1. Cu₇PS₆ in P2₁3: r2SCAN meta-GGA formation energy -0.3 eV/atom
2. SbTi₈ in R3̄: r2SCAN meta-GGA formation energy -0.2 eV/atom
3. Sc4GeSe3 in R-3m: r²SCAN+rVV10 formation energy -1.6 eV/atom
4. AlGeSe in R-3m: r²SCAN+rVV10 formation energy -0.6 eV/atom
5. strontium aluminate in P2₁: HSE06 hybrid DFT formation energy -3.2 eV/atom [experimental value: formation enthalpy -2325 kJ/mol (298 K, Barin's thermochemical tables)]
6. La3InGe in Fmm2: r2SCAN meta-GGA formation energy -0.7 eV/atom
7. rock-salt CaSe in Fm-3m: r2SCAN meta-GGA formation energy -2.3 eV/atom [experimental value: formation enthalpy -88 kcal/mol (298 K)]
8. Ga₃Ni₂Sr₃ in C2/m: r2SCAN meta-GGA formation energy -0.4 eV/atom
9. In₁₈Mo₂O₃₆Re in P3̄: r2SCAN meta-GGA formation energy -1.8 eV/atom
10. Al₃TaTi₄ in P4/mmm: r2SCAN meta-GGA formation energy -0.3 eV/atom
11. ZrNi3Ga2 in P-3m1: r2SCAN meta-GGA formation energy -0.5 eV/atom
12. HfMg₂Zr₂ in I4/mmm: r2SCAN meta-GGA formation energy 0.0 eV/atom
13. calcium amide in P2₁/c: r²SCAN+rVV10 formation energy -0.7 eV/atom [experimental value: Ca(NH2)2 (I41/amd): formation enthalpy -383.4 kJ/mol, or -0.5677 eV/atom]
14. CuCd2GaTe4 in I-42m: r²SCAN+rVV10 formation energy -0.4 eV/atom
15. HoAsSe in Pnma: r²SCAN+rVV10 formation energy -1.7 eV/atom
16. Ag₁₆Al₁₅S₂₄SbSe₈ in P1: r²SCANh formation energy -0.9 eV/atom
17. Ni₅SbZn₂ in I4/mmm: r2SCAN meta-GGA formation energy -0.2 eV/atom
18. Hf6CN in P-31c: r2SCAN meta-GGA formation energy -0.8 eV/atom
19. BaInNdO₄ in P2₁/c: r2SCAN meta-GGA formation energy -2.8 eV/atom
20. LiRh₄Ti₃ in R3̄m: r2SCAN meta-GGA formation energy -0.8 eV/atom
21. Ag₅Ga₂ in C2/c: r²SCAN+rVV10 formation energy 0.0 eV/atom
22. eta-Ta2N3 in Pnma: GGA-PBEsol formation energy -1.2 eV/atom
23. Cu₃Ni₇ in C2/m: GGA-PBEsol formation energy 0.0 eV/atom
24. AsSY in Pnma: r²SCAN+rVV10 formation energy -1.8 eV/atom